{"compound": "Co", "space_group": "Fm-3m", "method": "PBEsol", "remark": "doubtful", "stiffness matrix element C11 [GPa]": 333.8, "stiffness matrix element C12 [GPa]": 196.6, "experiment": "C11 225 GPa (298 K), C12 160 GPa (298 K)"}
{"compound": "tetragonal titanium dihydride", "method": "rev-vdW-DF2", "V/N [A^3/atom]": 7.1, "experiment": "volume 7.25 Å³/atom (diffraction)"}
{"compound": "Fe₃PtNi₈", "space_group": "#47", "system": "+3% equibiaxial strain in (001), other strain components zero", "method": "MACE-MPA-0 (machine-learned potential)", "E(ε) − E(0) [meV per atom]": 27.67, "average in-plane stress (σ_xx + σ_yy)/2 (tensile > 0) [GPa]": 11.70}
{"compound": "MgZn3O4", "space_group": "Cm", "method": "HSE06@PBE", "theoretical VBM–CBM gap [eV]": 3.12, "experiment": "MgZn3O4 (alloy, P63mc): band gap 3.83 eV (film, optical absorption)"}
{"compound": "ZnSc₂PbO₆", "space_group": "#187", "method": "r2SCAN", "remark": "doubtful", "density of states N(E) averaged over approximately E_F ± 0.2 eV [states/eV per atom]": 0.088}
{"compound": "BaMn₂As₂ (barium manganese arsenide)", "space_group": "#139", "system": "+3% equibiaxial strain in (110), other strain components zero", "method": "PBEsol", "magnetic moment [μB/atom]": 0.00}
{"compound": "SiO2", "space_group": "Fddd", "system": "+0.5% biaxial strain in the (001) plane", "method": "BKS (force field)", "V/N [A^3/atom]": 13.8, "experiment": "unstrained SiO2 (P3221): volume 12.56 Å³/atom (diffraction)"}
{"compound": "Co4GeSi", "space_group": "C2/m", "system": "on the lattice of Pt4GeSi", "method": "r2SCAN", "theoretical VBM–CBM gap [eV]": 0.00}